Computed values

Q: What does DFT (PBEsol) give for TiNi5 (Cmmm)?
A: The density of states within about 0.4 eV of the Fermi energy is 1.113 states/eV per atom.

Q: What does DFT (r2SCAN) give for YLuAg2Te4 (P-3m1) (1 + 1 superlattice)?
A: The direction-averaged hole mass m_h (harmonic mean) is 0.243 m₀.

Experiment gives MoS2 (R3m) a volume of 17.61 Å³/atom (diffraction).
Task: estimate the HSE06+D3(BJ) result for 3R-MoS2 (R3m).
Answer: mean atomic volume 16.6 Å3/atom

Task: estimate the hybrid DFT (HSE06) result for a sheet of CaTlSCl (remark: doubtful).
Answer: CBM depth below vacuum 3.95 eV

Q: What does DFT (PBEsol) give for tin ditelluride (P6_3mc)?
A: The heat of formation is -0.12 eV/atom.

Measurements on Ti2Sn (P63/mmc) find a volume of 17.81 Å³/atom (diffraction).
Q: What does SevenNet-0 (machine-learned potential) give for Ti2Sn (P63/mmc)?
A: The mean atomic volume is 18.5 Å3/atom.

Task: estimate the PBEsol+DMFT result for Cu3FeSe2S2 (P-42m) (2 + 2 superlattice).
Answer: calculated electronic band gap 0.00 eV

Q: What does MACE-MPA-0 (machine-learned potential) give for MoCr5AlGa (Pmm2) (1 + 1 superlattice)?
A: The mean atomic volume is 12.8 Å3/atom.

Q: What does BEEF-vdW give for Sc3AsS2 (Immm)?
A: The density of states within about 0.4 eV of the Fermi energy is 0.488 states/eV per atom.

Q: What does SevenNet-l3i5 (machine-learned potential) give for TaNiPt (Amm2) (1 + 1 superlattice)?
A: The incompressibility is 198 GPa.

Task: estimate the MGGAC result for Cr6SnGe (P-6m2) (1 + 1 superlattice).
Answer: calculated electronic band gap 0.00 eV

Q: What does DFT (PBEsol) give for AlInGa2As4 (Pc) (2 + 2 superlattice)?
A: The mean atomic volume is 24.2 Å3/atom.

Q: What does MACE-MPA-0 (machine-learned potential) give for Y3HfO (Pm-3m)?
A: The heat of formation is -1.11 eV/atom.

Q: What does PBEsol+DMFT give for ZrTiMn2Co2Ga2 (P-4m2) (1 + 1 superlattice)?
A: The largest persistent d-electron local moment in the paramagnet is 1.498 μB, the max. instantaneous d moment is 2.297 μB and the mass enhancement m*/m is 2.199.

Task: estimate the hybrid DFT (HSE06) result for Ni2GaSnAl (P2/c) (2 + 2 superlattice).
Answer: calculated electronic band gap 0.00 eV

In experiments on SnS2 (P-3m1), the band gap is 2.28 eV (single crystal, XPS and inverse photoemission).
Task: estimate the DFT (PBEsol) result for tin disulfide (I-42d).
Answer: calculated electronic band gap 1.73 eV